crystal  space group  functional  magnetic moment per atom [Bohr magnetons per atom]  lab value
Sn₂(PO₄)F  P-1  r2SCAN+rVV10  0.00  -
Fe₃Ge  Immm  DFT (r2SCAN)  1.95  Fe3Ge (P63/mmc): net moment = 1.64 μB/atom (give or take 0.09, at 5 K, by vibrating-sample magnetometry, on a polycrystal)
Ba₂CuTiN₃  P4/nmm  DFT (r2SCAN)  0.00  -
BiAuHfTe₄  Pmn2₁  r2SCAN+rVV10  0.00  -